At the r2SCAN meta-GGA level, orthorhombic TiPd martensite shows a lattice constant a of 4.561 Å, a unit cell dimension b of 2.778 Å, a lattice constant c of 4.875 Å, a mass density of 8.297 g/cm^3, an avg. NN distance rNN of 2.722 Å and a shortest bond length from Ti to its first coordination sphere of 2.722 Å. When it is measured, a = 4.56 Å (powder, X-ray diffraction, on the paper's own axes).

At the r2SCAN meta-GGA level, CrB-type ScSi shows a lattice constant a of 4.002 Å, a unit cell dimension b of 9.903 Å, a lattice constant c of 3.661 Å, a mass density of 3.344 g/cm^3, an avg. NN distance rNN of 2.601 Å and a shortest bond length from Sc to its first coordination sphere of 2.773 Å. Experiment gives it a = 3.988, b = 9.882, c = 3.659 Å (powder, experimental cell quoted from ICSD 42946, on the paper's own axes) and a density of 3.36 g/cm³ (CrB type).